Simulation summary

formula, space group, case, method, computed bandgap energy [eV], observed
cubic perovskite barium titanate, -, +3% uniaxial strain along [001], r2SCAN, 2.19, "unstrained BaTiO3 (Pm-3m): band gap 3.41 eV (thermal gap from high-temperature equilibrium conductivity (above 600 C), conductivity minimum vs PO2)"
Li8GeO6, P63cm, +3% uniaxial strain along [1-100], LDA, 3.79, -
ordered Hf0.5Zr0.5NbN2, Pmm2, +1% biaxial strain in the (001) plane, optB88-vdW, 0.00, -
SrTiO3 (strontium titanate), P4mm, -, r2SCAN, 2.43, "SrTiO3 (perovskite): band gap 3.2 eV (indirect, approximate)"
HfZrTa2O8, P-4m2, -, PBE, 0.00, -
ordered Ge0.75Si0.25, C2/m, -, PBEsol, 0.37, -
ordered Hf0.5Zr0.5GeO4, P2, +1.12% shear strain between [010] and [001], r2SCAN, 3.79, -
Fe1 I6 Pb2, Fm-3m, -, r2SCAN, 0.28, -
WMoSe4, -, "sheet, +1.5% uniaxial strain in its plane, at right angles to a shortest lattice vector", HSEsol, 1.92, -
LuTaO4 (lutetium tantalate), P-4m2, at 5 GPa, HSE06@PBE, 4.51, -
Ge2 Sb1 Sc1 Te2, P4mm, +0.5% biaxial strain in the (001) plane, PBEsol, 0.00, -
ordered HgS0.5Te0.5, P-4m2, on the lattice of Cd2STe, HSE06, 0.00, -
As1 Te1, Fm-3m, +0.5% biaxial strain in the (001) plane, LDA, 0.00, -
Ge1 O8 Ti3, C222, on the lattice of HfTi3O8, HSE06, 3.92, -
ordered Na0.5Li0.5O4Cl, Amm2, -, HSE03, 7.07, -
Al6 As2 P1 Sb3, Cm, +2.25% shear strain between [100] and [010], PBE+D3(BJ), 0.36, -
Mg6As3Bi, R-3m, -0.75% biaxial strain in the (0001) plane, rSCAN, 0.00, -
B1 Ga1 P1 Sb1, R3m, -, PBE, 0.71, -
TiVPbS6, -, sheet, PBE, 0.00, -
Ga2NI, P-6m2, -, HSE06, 0.00, -
Au1 Ga1 Ge1 Se4, I-4, +4.5% shear strain between [001] and [100], HSE06@PBE, 1.19, -
Pb2ZrHfO6, Pmm2, -, GLLB-SC, 4.31, -
WMoRu3Co3, Pm, -, LDA, 0.00, -
ordered AlSe0.5S0.5, Pmn21, "+1% uniaxial strain along [001], other dimensions held", HSE06@PBE, 2.45, -
MoWS4, P-6m2, "+2% biaxial strain in the (0001) plane, other dimensions held", PBE0@PBE, 1.84, "unstrained MoWS4 (alloy, P63/mmc): band gap 1.4 eV (photoluminescence at ambient conditions)"
SrMg2Bi2, P-3m1, -, HSE06, 1.05, -
Ca1 Mn2 O4, C2/c, -, PBE, 1.20, -
cubic potassium hexachlorotellurate, -, -, B3LYP, 3.60, -
Fe3 Sn2, R-3m, -, SCAN, 0.00, -
Hf1 O8 Sn1 Zr2, I-42m, -, HSE06, 5.27, -
NbZrS2Te2, -, "sheet, -2.4% biaxial strain in its plane", r²SCAN+rVV10, 0.00, -
Ag1 Cu1 Ga2 Se4, I-4, -1.5% uniaxial strain along [110], PBEsol, 0.15, -